First-principles data

With PBEsol, we obtain for an isolated sheet of WCrPb₂Te₆ a calculated Eg of 0.00 eV.

With PBE, we obtain for double perovskite NbScBa₂O₆ an E_f of -3.13 eV/atom.

Calculations on Mn₃W₂Si (P6₃/mmc, No. 194) with PBEsol yield a volume of 12.4 Å³ per atom.

Calculations on Al₄WTa (Cmmm, No. 65) with PET-OMAD-S (machine-learned potential) (remark: without LO-TO splitting) yield a highest Γ-point phonon frequency of 352 cm^-1.

With PBE, we obtain for HfSn2N4 (Pm) a volume of 16.7 Å³ per atom.

In the lab, SnO2 (P42/mnm) shows a volume of 11.97 Å³/atom (diffraction). Calculations on rutile SnO₂ (P4₂/mnm, No. 136) with PET-OMat-S (machine-learned potential) yield a volume of 12.6 Å³ per atom.

Measurements on Fe (Im-3m) find a volume of 11.76 Å³/atom (298 K, diffraction). Calculations on Fe (I4/mmm, No. 139) with PBE yield a volume of 10.8 Å³ per atom.

Measurements on FePt (P4/mmm) find a formation enthalpy of -46 kJ/mol (high-temperature direct synthesis calorimetry). Calculations on FePt (Pm-3m) with PBE (remark: not the ground state; doubtful: it includes the strain energy of another functional's geometry) yield an E_f of -0.06 eV/atom.